Calculated properties

Formula, Symmetry, System, Method, Result, experiment
CaPd3B, P4mm, -, r2SCAN meta-GGA, a-axis length 4.027 Å; length of lattice vector c 4.800 Å; volumetric mass density 7.897 g/cm³; mean nearest-neighbour distance 2.267 Å; minimum first-shell distance around Ca 2.892 Å; maximum distance from Ca to its first-shell neighbors 3.244 Å, -
AlB2As3, I-4m2, at 5 GPa, r2SCAN meta-GGA, a-axis length 3.508 Å; length of lattice vector c 15.48 Å; volumetric mass density 4.765 g/cm³; mean nearest-neighbour distance 2.139 Å; minimum first-shell distance around Al 2.356 Å; maximum distance from Al to its first-shell neighbors 2.356 Å, -
InAlPSb, R3m, -2.4% biaxial strain in the (0001) plane, r2SCAN meta-GGA, a-axis length 4.127 Å; length of lattice vector c 21.44 Å; volumetric mass density 4.640 g/cm³; mean nearest-neighbour distance 2.537 Å; minimum first-shell distance around Al 2.473 Å; maximum distance from Al to its first-shell neighbors 2.651 Å, -
B7N5P2, I-4m2, at 5 GPa, r2SCAN meta-GGA, a-axis length 2.734 Å; length of lattice vector c 27.23 Å; volumetric mass density 3.389 g/cm³; mean nearest-neighbour distance 1.650 Å; minimum first-shell distance around N 1.615 Å; maximum distance from N to its first-shell neighbors 1.619 Å, -
Ga5AlP2As4, R3, -, HSE06 hybrid DFT, a-axis length 6.851 Å; length of lattice vector c 19.55 Å; volumetric mass density 4.623 g/cm³; mean nearest-neighbour distance 2.408 Å; Ga–neighbour distance averaged over the 4 closest atoms 2.430 Å, -
AgBSe2, Cc, at 2 GPa, r2SCAN meta-GGA, a-axis length 4.263 Å; b 14.94 Å; length of lattice vector c 5.917 Å; volumetric mass density 5.424 g/cm³; mean nearest-neighbour distance 2.098 Å; minimum first-shell distance around Ag 2.619 Å, -
CdAs2, I4122, -2.4% uniaxial strain along [110], r2SCAN meta-GGA, a-axis length 7.954 Å; length of lattice vector c 4.757 Å; volumetric mass density 5.791 g/cm³; mean nearest-neighbour distance 2.531 Å; minimum first-shell distance around Cd 2.705 Å; maximum distance from Cd to its first-shell neighbors 2.723 Å, "unstrained CdAs2 (tetragonal, I4122): a = 7.95, c = 4.68 Å, density = 5.8 g/cm³"
Ca2PdZn2, Immm, -, r2SCAN meta-GGA, a-axis length 4.631 Å; b 5.031 Å; length of lattice vector c 9.354 Å; volumetric mass density 4.836 g/cm³; mean nearest-neighbour distance 2.759 Å, -
CsRb2BiF6, R3, +0.5% biaxial strain in the (0001) plane, r2SCAN meta-GGA, a-axis length 6.982 Å; length of lattice vector c 16.61 Å; volumetric mass density 4.454 g/cm³; mean nearest-neighbour distance 2.434 Å; minimum first-shell distance around F 2.203 Å; maximum distance from F to its first-shell neighbors 2.339 Å, -
Na2CaHfTe4, P2/m, at 6 GPa, HSE06 hybrid DFT, a-axis length 7.304 Å; b 4.140 Å; length of lattice vector c 7.394 Å; volumetric mass density 6.057 g/cm³; mean nearest-neighbour distance 2.920 Å; minimum first-shell distance around Hf 2.844 Å, -
Li2RaSiS4, I-42m, -, r2SCAN meta-GGA, a-axis length 6.659 Å; length of lattice vector c 8.286 Å; volumetric mass density 3.582 g/cm³; mean nearest-neighbour distance 2.380 Å, -
MgScCu2, Immm, -, r2SCAN meta-GGA, a-axis length 4.492 Å; b 4.495 Å; length of lattice vector c 6.333 Å; volumetric mass density 5.100 g/cm³; mean nearest-neighbour distance 2.746 Å; Mg–neighbour distance averaged over the 8 closest atoms 2.749 Å, -
SnH4, C2/c, -, HSE06+D3, a-axis length 9.117 Å; length of lattice vector c 9.006 Å; volumetric mass density 2.459 g/cm³; mean nearest-neighbour distance 1.704 Å; cell angle beta (conventional cell) 119.6 °; minimum first-shell distance around H 1.704 Å, "a = 8.874, b = 4.547, c = 8.757 Å (5 K, neutron powder diffraction, on the paper's own axes)"
SrPdH6, R-3m, -, HSE06 hybrid DFT, a-axis length 4.836 Å; length of lattice vector c 12.34 Å; volumetric mass density 3.989 g/cm³; mean nearest-neighbour distance 1.747 Å, -
K2Li2SnTe4, Fmm2, +1.2% biaxial strain in the (001) plane, r2SCAN meta-GGA, a-axis length 12.52 Å; b 12.65 Å; length of lattice vector c 7.477 Å; volumetric mass density 4.044 g/cm³; mean nearest-neighbour distance 2.974 Å; minimum first-shell distance around Sn 2.770 Å, -
MgNb2B6, P6/mmm, -, r2SCAN meta-GGA, a-axis length 5.329 Å; length of lattice vector c 3.354 Å; volumetric mass density 5.534 g/cm³; mean nearest-neighbour distance 1.994 Å, -
LaTiTaO6, P-31c, -0.5% biaxial strain in the (0001) plane, r2SCAN meta-GGA, a-axis length 5.191 Å; length of lattice vector c 10.39 Å; volumetric mass density 6.353 g/cm³; mean nearest-neighbour distance 2.015 Å; minimum first-shell distance around O 1.957 Å; maximum distance from O to its first-shell neighbors 1.980 Å, -
In2Al2As3Sb, Cm, -, r2SCAN meta-GGA, a-axis length 14.01 Å; b 4.255 Å; length of lattice vector c 7.364 Å; volumetric mass density 4.838 g/cm³; mean nearest-neighbour distance 2.529 Å; cell angle beta (conventional cell) 99.78 °, -
Cd3Zn3S5Te, P3m1, -, r2SCAN meta-GGA, a-axis length 4.036 Å; length of lattice vector c 20.22 Å; volumetric mass density 4.781 g/cm³; mean nearest-neighbour distance 2.434 Å, -
Cd2HgZnSe3S, Pmm2, +1.2% biaxial strain in the (001) plane, HSE06 hybrid DFT, a-axis length 4.244 Å; b 8.584 Å; length of lattice vector c 5.881 Å; volumetric mass density 5.888 g/cm³; mean nearest-neighbour distance 2.535 Å; minimum first-shell distance around Hg 2.660 Å, -
TiSi3C4, P3m1, -, r2SCAN meta-GGA, a-axis length 3.126 Å; length of lattice vector c 10.40 Å; volumetric mass density 3.399 g/cm³; mean nearest-neighbour distance 1.906 Å, -
antiperovskite Co3MgC, -, -, DFT (PBEsol), a-axis length 3.728 Å; volumetric mass density 6.833 g/cm³; mean nearest-neighbour distance 2.018 Å; Co–neighbour distance averaged over the 2 closest atoms 1.864 Å, a = 3.802 Å (powder X-ray diffraction)
InSbS3, C2/m, +1% biaxial strain in the (100) plane, r2SCAN+D3(BJ), a-axis length 18.78 Å; b 4.023 Å; length of lattice vector c 6.528 Å; volumetric mass density 4.487 g/cm³; mean nearest-neighbour distance 2.541 Å; minimum first-shell distance around In 2.549 Å, -
Ga3AlPAs3, Pmm2, +1.5% uniaxial strain along [010], r2SCAN meta-GGA, a-axis length 3.975 Å; b 4.035 Å; length of lattice vector c 11.14 Å; volumetric mass density 4.572 g/cm³; mean nearest-neighbour distance 2.428 Å; minimum first-shell distance around As 2.446 Å, -